DFT-LDA gives vanadium(II) fluoride (P4₂/mnm) a net magnetic moment of 1.00 μB/atom.
DFT (r2SCAN) predicts that CsF (F-43m) has a bulk modulus of 16 GPa. As measured, CsF (rock-salt, Fm-3m) has a bulk modulus of 23.5 GPa.
DFT (r2SCAN) predicts that rock-salt titanium nitride has a volume of 9.5 Å³/atom. When it is measured, the volume is 9.49 Å³/atom (diffraction).
PET-OMAD-S (machine-learned potential) gives ordered Ga₀.₅Al₀.₅N (P2/m) a formation energy of -0.77 eV/atom.
DFT (PBE) gives CaMg9Co2 (P6/mmm) (+0.8% uniaxial strain along [1-100]) a volume of 22.5 Å³/atom.
DFT-LDA predicts that the titanium hafnium niobium oxide TiHf₂NbO₈ (Cmm2) has a net magnetic moment of 0.07 μB/atom.
PW91 predicts that ordered Ta₀.₅Nb₀.₅N (P-6) (remark: doubtful: it includes the strain energy of another functional's geometry) has a formation energy of -1.40 eV/atom.
LDA+U gives PbVS3 (Pm-3m) a density of states within about 0.2 eV of the Fermi level of 0.673 states/eV per atom.
LAK predicts that ordered NaTa₀.₅Nb₀.₅O₃ (Pmm2) (under 9 GPa) (remark: doubtful) has a mean electron effective mass of 0.48 m_e.
DFT (PBEsol) predicts that ordered Si₀.₅Sn₀.₅ (R3m) (under biaxial strain of -1% in the (0001) plane) has a volume of 26.5 Å³/atom.
DFT (PBE) predicts that Ta₂NbPO₁₀ (Amm2) (lattice parameters set to Ta₂NbVO₁₀ values) has a mean distance to the nearest neighbour of 1.767 Å and a mean distance from the P site to its 3 nearest neighbours of 1.562 Å.
DFT (r2SCAN) predicts that niobium disulfide (R3m) (under 8 GPa) has a density of states within about 0.2 eV of the Fermi level of 0.774 states/eV per atom and a mean Fermi velocity of 2.843 10⁵ m/s.
DFT (PBE) gives LaIr3GeSi (P6/mmm) (-4.5% biaxial strain in the (0001) plane, other dimensions held) (remark: doubtful) a density of states within about 0.4 eV of the Fermi level of 0.289 states/eV per atom.
PBE+SOC gives CrB-type YGe (Cmcm) a density of states within about 0.2 eV of the Fermi level of 0.478 states/eV per atom and a mean Fermi velocity of 4.726 10⁵ m/s.
DFT (PBEsol) predicts that CdZnSSe (R3m) (-1% biaxial strain in the (0001) plane) has a lowest optical phonon at the zone centre (negative if imaginary) of 44.60 cm⁻¹.
GFN1-xTB (tight binding) gives the gallium aluminum phosphide Ga₂AlP₃ (P3m1) (under biaxial strain of +1% in the (0001) plane) a volume of 22.4 Å³/atom.
DFT (r2SCAN) predicts that TiMoCN (P3m1) (+0.5% uniaxial strain along [1-100]) has a density of states within about 0.2 eV of the Fermi level of 0.343 states/eV per atom.
DFT (r2SCAN) predicts that the silver tin phosphide Ag₃SnP₇ (P2₁/m) (under biaxial strain of +1% in the (001) plane) has a mean electron effective mass of 0.38 m_e.
revPBE+D3(BJ) predicts that wurtzite aluminum arsenide (under biaxial strain of +1% in the (0001) plane) has a volume of 22.5 Å³/atom. Measurements on unstrained AlAs (F-43m) find a volume of 22.67 Å³/atom (diffraction).
PET-OMat-S (machine-learned potential) gives the scandium yttrium nitride Sc₅YN₆ (C2/m) (ε = +3% along [100], all other strain components zero) an energy relative to the unstrained cell of 10.94 meV/atom and a uniaxial stress, positive in tension of 9.148 GPa.
DFT (r2SCAN) predicts that NbFe3 (Fm-3m) (on the lattice of NbW3) has a net magnetic moment of 1.65 μB/atom.
optB88-vdW predicts that ordered Sn₀.₅Ge₀.₅ (Imm2) has a formation energy of 0.04 eV/atom.
DFT-LDA predicts that the scandium indium aluminum nitride ScInAlN₃ (P3m1) (under biaxial strain of -2.25% in the (10-10) plane) has a lattice constant c of 7.383 Å, a density of 6.232 g/cm³, a mean distance to the nearest neighbour of 2.114 Å, a shortest distance from In to its first shell of neighbours of 2.220 Å, a longest distance from In to its first shell of neighbours of 2.292 Å and a strain normal to the (10-10) plane of 1.553 %.
DFT (PBEsol) gives the ruthenium nickel silicide RuNiSi₂ (P4/mmm) (under 3 GPa) a lowest optical phonon at the zone centre (negative if imaginary) of 132.7 cm⁻¹.
GFN1-xTB (tight binding) gives ZrV5CN5 (P3m1) (remark: doubtful: it relaxed to a cell whose proportions differ from the given one's by over 8%) a volume of 9.1 Å³/atom.
DFT (PBE) gives ordered Ge₀.₇₅Si₁.₂₅C (Pm) (under biaxial strain of +0.8% in the (100) plane) a density of states within about 0.4 eV of the Fermi level of 0.178 states/eV per atom and a mean in-plane stress, positive in tension of 1.262 GPa.
DFT (r2SCAN) gives the niobium tungsten molybdenum carbide NbWMoC₃ (P-6m2) (P-6m2 ordering, 0% unlike pairs) a density of states within about 0.4 eV of the Fermi level of 0.357 states/eV per atom.
PBE+D3(BJ) gives WReSe4 (P21/m) a mean distance from the W site to its 8 nearest neighbours of 2.624 Å.
DFT-LDA predicts that the sodium manganese arsenide NaMnAs (P4/nmm) (under biaxial strain of -2.4% in the (110) plane) has a net magnetic moment of 0.00 μB/atom.
DFT (PBEsol) gives ordered MoAs₀.₅P₀.₅ (P-6m2) an elastic Debye temperature of 529.7 K.
PET-MAD-S 1.6 (machine-learned potential) gives ordered Zr₀.₅Ti₀.₅C (P4/mmm) a volume of 11.8 Å³/atom.
DFT (PBE) predicts that the tantalum carbide Ta₈C₅ (R-3m) (uniaxial strain ε = +3% along [0001]) has a mean transverse strain of -0.816 %.